Calculated properties

A two-dimensional structure of GeSe was studied in HSE06@PBE, where its theoretical smallest direct gap equals 1.265 eV. Ni6CoMn (Pmm2) was studied in DFT (PBEsol), where its volume equals 10.6 Å³ per atom. Within DFT (PBEsol), GaAlN2 (P3m1) (P3m1 order with 17% unlike pairs) is found to have an energy relative to the P3m1 order with 33% unlike pairs of -1.345 meV/atom. SnZnCdO4 (Imma) (ε_[100] = -1.5%, uniaxial) was studied in DFT (LDA), where its volume equals 12.4 Å³ per atom. AlIn2AsSb2 (Imm2) (under biaxial strain of -4.5% in the (001) plane, other dimensions fixed) was studied in SevenNet-0 (machine-learned potential), where its lowest optical phonon at the zone centre (negative if imaginary) equals 33.06 cm⁻¹. MnP-type NiSi ((001) in-plane biaxial strain of +1%) was studied in DFT (PBEsol), where its density of states within about 0.2 eV of the Fermi level equals 0.245 states/eV per atom, its energy relative to the unstrained cell equals 2.557 meV/atom and its mean in-plane stress, positive in tension equals 3.186 GPa. Within DFT (LDA), simple cubic Bi (Pm-3m) is found to have a density of states within about 0.2 eV of the Fermi level of 0.569 states/eV per atom and a mean Fermi velocity of 16.27 10⁵ m/s. Within SevenNet-0 (machine-learned potential), TaNb5N6 (P-6m2) is found to have a shear modulus (Hill average) of 87.54 GPa, a Young's modulus (Hill average) of 240.0 GPa, an elastic constant C11 of 374.6 GPa, an elastic constant C12 of 267.2 GPa, an elastic constant C13 of 261.1 GPa and an elastic constant C33 of 476.8 GPa. In experiments on SiC (3C, F-43m), the smallest direct gap is 6.0 eV (298 K). moissanite-6H (SiC) (initial symmetry P63mc) was studied in HSE06@PBE, where its theoretical smallest direct gap equals 4.190 eV. Within AM05, TiW2ZrSi4 (Pm) is found to have a density of states within about 0.2 eV of the Fermi level of 0.643 states/eV per atom. Within r2SCAN+D3(BJ), In2PAs (P3m1) is found to have a theoretical band gap of 0.61 eV. Measurements on unstrained GaAs (F-43m) find a highest zone-centre phonon of 269 cm⁻¹ (far-infrared ellipsometry). Within MACE-MPA-0 (machine-learned potential), zincblende GaAs (+3% shear, axes [110] and [001]) (remark: without LO-TO splitting) is found to have a highest zone-center phonon frequency of 250 cm⁻¹. Within PET-OMat-S (machine-learned potential), AlNiMn6C2 (P4/mmm) is found to have a shear modulus (Hill average) of 79.86 GPa, a Young's modulus (Hill average) of 192.4 GPa, an elastic constant C11 of 270.0 GPa, an elastic constant C12 of 36.89 GPa, an elastic constant C13 of 32.91 GPa and an elastic constant C33 of 233.9 GPa. Within MACE-MPA-0 (machine-learned potential), NaRbSe (F-43m) is found to have a formation energy of -0.98 eV per atom. Experiment gives In2O3 (Ia-3) an electron mass of 0.3 m_e (crystalline). Within DFT (r2SCAN), In2O3 (P-3m1) is found to have a mean electron effective mass of 0.16 electron masses. Within MACE-MPA-0 (machine-learned potential), monoclinic HfO2 (P21/c) is found to have an energy relative to the fluorite structure of -72.88 meV/atom. Within SevenNet-0+D3(BJ) (machine-learned potential), Hg3PO4Cl (P2_13) is found to have a formation energy of -1.21 eV per atom. Within DFT (LDA), α-Ti (P63/mmc) is found to have a density of states within about 0.2 eV of the Fermi level of 1.066 states/eV per atom, a mean Fermi velocity of 2.733 10⁵ m/s and an energy relative to the P6/mmm structure of 24.03 meV/atom. Within DFT (PBE), NbAlSr2O6 (P4/mmm) is found to have a mean electron effective mass of 0.88 electron masses. Within PET-OMat-S (machine-learned potential), Cr3TaSi4 (R3) (ε_[0001] = +3%, uniaxial) is found to have a volume of 13.4 Å³ per atom. Within DFT (PBE), SnTe (Fm-3m) (on the lattice of GeTe) (remark: doubtful) is found to have a density of states within about 0.2 eV of the Fermi level of 0.129 states/eV per atom. Within DFT (PBE), Ba2PbHfO6 (P4/mmm) is found to have a mean electron effective mass of 0.26 electron masses. Within mBJ, LiHTaNbO6 (R3) is found to have a hole mass (harmonic mean over directions) of 1.995 m_e. Within DFT (r2SCAN), Li5NCl2 (R-3m) (ε_[1-100] = +0.75%, uniaxial) (remark: without LO-TO splitting) is found to have a highest zone-center phonon frequency of 668 cm⁻¹. Within DFT (PBEsol), Cu2Na2SeTe (P4mm) is found to have a mean electron effective mass of 0.07 electron masses. Within DFT (PBE), γ-CuTi is found to have a density of states within about 0.2 eV of the Fermi level of 0.603 states/eV per atom and a mean Fermi velocity of 3.895 10⁵ m/s. Within LAK, TaWCN (R3m) is found to have a volume of 11.1 Å³ per atom. Within DFT (LDA), Sn2GePb (Pmm2) (remark: doubtful: it includes the strain energy of another functional's geometry) is found to have a formation energy of 0.14 eV per atom. Within DFT (PBEsol), Al3ScZn2O8 (R-3m) ((0001) in-plane biaxial strain of -0.8%) is found to have a lattice constant a of 5.736 Å, a lattice constant c of 14.68 Å, a density of 4.581 g/cm³, a mean distance to the nearest neighbour of 1.936 Å, a shortest distance from Sc to its first shell of neighbours of 2.063 Å and a longest distance from Sc to its first shell of neighbours of 2.063 Å. Fe6Mg4O13 (Fmm2) was studied in PBE+U, where its lattice constant a equals 12.24 Å, its lattice constant b equals 12.25 Å and its lattice constant c equals 8.635 Å. When unstrained As2Se3 (phase not stated) is measured, the optical gap is 1.78 eV (single crystal, 298 K, photon energy where absorption coefficient is 100 cm-1). As2Se3 (C2/m) (at the lattice parameters of As2Te3) was studied in r2SCAN+D4, where its theoretical band gap equals 0.35 eV. PbGa2 (P-3m1) was studied in DFT (r2SCAN), where its density of states within about 0.2 eV of the Fermi level equals 0.397 states/eV per atom and its mean Fermi velocity equals 12.83 10⁵ m/s.